Computed values

DFT-LDA predicts that a thin (001)-oriented layer of NSc2 (about 7 Å thick) has a computed energy band gap of 0.00 eV.
HSE gives monoclinic CSe3Tl2 (#15) a computed energy band gap of 2.03 eV.
r2SCAN+D3(BJ) predicts that an ultrathin sheet of monoclinic S2Sb (#12) (2 layers) has a computed energy band gap of 1.54 eV.
GGA-PBEsol predicts that monoclinic Co3Ir5Ru4 (#5) has a computed energy band gap of 0.00 eV.
rVV10 predicts that triclinic Br3ClNi2 (#1) has a computed energy band gap of 0.00 eV.
GGA-PBEsol predicts that orthorhombic AuBr3Cs4 (#65) has a computed energy band gap of 3.37 eV.
MS0 predicts that the (100) facet of orthorhombic AsCa2MgSb (#36) (4.4 Å film) has a computed energy band gap of 0.81 eV.
HSE06+D3(BJ) gives an ultrathin sheet of monoclinic Sb2Te5 (#12) (3 layers) a computed energy band gap of 0.80 eV.
GGA-PBEsol gives D022 Al3Nb a computed energy band gap of 0.00 eV. Experimentally, Al3Nb (phase not stated) has a band gap of 0 eV (metallic, no gap).
HSE12 gives the (10-11) facet of trigonal Br6Ca2Pb (#162) (9.0 Å film) a computed energy band gap of 4.87 eV.
HSE predicts that the (100) surface of NbW4 (C2/m) (13.0 Å film) has a computed energy band gap of 0.00 eV.
DFT-LDA gives the (001) facet of cubic MgS2 (#205) (15.2 Å film) a computed energy band gap of 2.24 eV.
GGA-PBEsol predicts that the (001) facet of monoclinic NbNiO4 (#12) (18.4 Å film) has a computed energy band gap of 0.00 eV.
rev-vdW-DF2 predicts that tetragonal Ga2HfTi2 (#127) has a computed energy band gap of 0.00 eV.
HSE predicts that the (101) facet of tetragonal La2O5Te2Zr2 (#139) (8.1 Å film) has a computed energy band gap of 1.79 eV.
HSEsol gives monoclinic Al2Pt8Rh (#12) a computed energy band gap of 0.00 eV.
HSE predicts that monoclinic Ir2SSb2Te (#4) has a computed energy band gap of 1.48 eV.
GGA-PBEsol predicts that the (100) surface of TaV2Co5 (I4/mmm) (3.6 Å film) has a computed energy band gap of 0.00 eV.
DFT-LDA predicts that the (101) facet of tetragonal Fe2Ir3Zn (#123) (10.4 Å film) has a computed energy band gap of 0.00 eV.
r²SCAN predicts that monoclinic BiSiSn (#8) has a computed energy band gap of 0.00 eV.
HSE gives Cd2HgSSe2 (I-4m2) a computed energy band gap of 1.00 eV.
HSE gives tetragonal AlPb2Zr5 (#140) a computed energy band gap of 0.00 eV.
HSE predicts that the (010) facet of orthorhombic Al2AsSb (#26) (14.4 Å film) has a computed energy band gap of 1.28 eV.
HISS+SOC predicts that the (100) facet of monoclinic Pb4S5Sn (#12) (12.0 Å film) has a computed energy band gap of 1.40 eV. When bulk Pb0.8Sn0.2S (alloy, Pnma) is measured, the band gap is 1.22 eV (295 K, diffuse reflectance).